Computed values

| Crystal | Symmetry | lab value | Functional | Result |
|---|---|---|---|---|
| V3Ir | Fm-3m | - | DFT (r2SCAN) | density 10.79 g/cm^3; ⟨dNN⟩ 2.584 Å; unit-cell edge length a 5.967 Å; average distance from the Ir site to its 8 nearest neighbors 2.584 Å |
| Bi7Sb | R3m | - | DFT-PBEsol | density 9.637 g/cm^3; ⟨dNN⟩ 3.038 Å; unit-cell edge length a 8.993 Å; length of lattice vector c 11.70 Å; average distance between Bi and its 6 nearest neighbours 3.258 Å; average distance between Sb and its 6 nearest neighbours 3.258 Å |
| CaLu3 | P-6m2 | - | DFT (r2SCAN) | density 7.410 g/cm^3; ⟨dNN⟩ 3.416 Å; unit-cell edge length a 3.538 Å; length of lattice vector c 11.68 Å; average distance from the Lu site to its 12 nearest neighbors 3.520 Å |
| Sc2O3 | R-3 | Sc2O3 (Ia-3): density 3.864 g/cm³ (powder, given as specific gravity) | DFT (r2SCAN) | density 3.724 g/cm^3; ⟨dNN⟩ 2.058 Å; unit-cell edge length a 5.385 Å; length of lattice vector c 14.69 Å; average distance from the Sc site to its 6 nearest neighbors 2.131 Å |
| BaPt2Zn4 | I4/mmm | - | DFT (r2SCAN) | density 10.70 g/cm^3; ⟨dNN⟩ 2.634 Å; unit-cell edge length a 6.667 Å; length of lattice vector c 5.508 Å; average distance from the Zn site to its 11 nearest neighbors 2.877 Å |
| SnPbS2 | Pm | SnPbS2 (teallite, Pnma): density 6.36 g/cm³ | r2SCAN+rVV10 | density 6.477 g/cm^3; ⟨dNN⟩ 2.644 Å; unit-cell edge length a 4.227 Å; lattice parameter b 4.095 Å; length of lattice vector c 6.018 Å; angle between the a and c axes of the conventional cell 106.3 deg |
| BaSbO2Cl | Cmcm | a = 5.849, b = 12.793, c = 5.514 Å (diffraction, on the paper's own axes) | DFT (r2SCAN) | density 5.148 g/cm^3; ⟨dNN⟩ 2.430 Å; unit-cell edge length a 5.880 Å; lattice parameter b 12.93 Å; length of lattice vector c 5.543 Å; average distance between Ba and its 4 nearest neighbours 2.726 Å |
| Ag2HgSnSe4 | I-42m | Ag2HgSnSe4 (orthorhombic, Pmn21): density 6.523 g/cm³ (calculated from X-ray data) | DFT (r2SCAN) | density 6.264 g/cm^3; ⟨dNN⟩ 2.603 Å; unit-cell edge length a 6.037 Å; length of lattice vector c 12.38 Å; average distance between Ag and its 4 nearest neighbours 2.639 Å |
| VZr2 | P6/mmm | - | DFT (r2SCAN) | density 6.523 g/cm^3; ⟨dNN⟩ 2.839 Å; unit-cell edge length a 4.836 Å; length of lattice vector c 2.933 Å; average distance from the V site to its 14 nearest neighbors 3.122 Å |
| CaGa3 | Pm-3m | - | DFT-PBEsol | density 5.373 g/cm^3; ⟨dNN⟩ 3.009 Å; unit-cell edge length a 4.255 Å; average distance from the Ga site to its 12 nearest neighbors 3.009 Å |
| In4NSb2As | Pm | - | DFT (r2SCAN) | density 5.987 g/cm^3; ⟨dNN⟩ 2.459 Å; unit-cell edge length a 5.953 Å; lattice parameter b 4.245 Å; length of lattice vector c 8.689 Å; angle between the a and c axes of the conventional cell 90.27 deg |
| Sc2YN3 | Cmcm | - | DFT (r2SCAN) | density 4.873 g/cm^3; ⟨dNN⟩ 2.244 Å; unit-cell edge length a 4.659 Å; lattice parameter b 13.87 Å; length of lattice vector c 4.658 Å; average distance from the Y site to its 6 nearest neighbors 2.353 Å |
| Ta3CrMo2 | P4/mmm | - | DFT (r2SCAN) | density 13.62 g/cm^3; ⟨dNN⟩ 2.739 Å; unit-cell edge length a 3.176 Å; length of lattice vector c 9.510 Å; average distance from the Cr site to its 8 nearest neighbors 2.710 Å |
| LaAsTe | P4/nmm | - | DFT-PBEsol | density 6.942 g/cm^3; ⟨dNN⟩ 3.102 Å; unit-cell edge length a 4.201 Å; length of lattice vector c 9.253 Å; average distance from the La site to its 9 nearest neighbors 3.196 Å |
| Ga8AsN7 | P3m1 | - | DFT-PBEsol | density 6.066 g/cm^3; ⟨dNN⟩ 1.983 Å; unit-cell edge length a 6.569 Å; length of lattice vector c 5.353 Å; average distance between N and its 4 nearest neighbours 1.980 Å; average distance between As and its 4 nearest neighbours 2.280 Å |
| As2ZrO5 | Cmc2_1 | - | DFT (r2SCAN) | density 4.419 g/cm^3; ⟨dNN⟩ 1.833 Å; unit-cell edge length a 18.89 Å; lattice parameter b 4.843 Å; length of lattice vector c 5.277 Å; average distance from the As site to its 6 nearest neighbors 2.474 Å |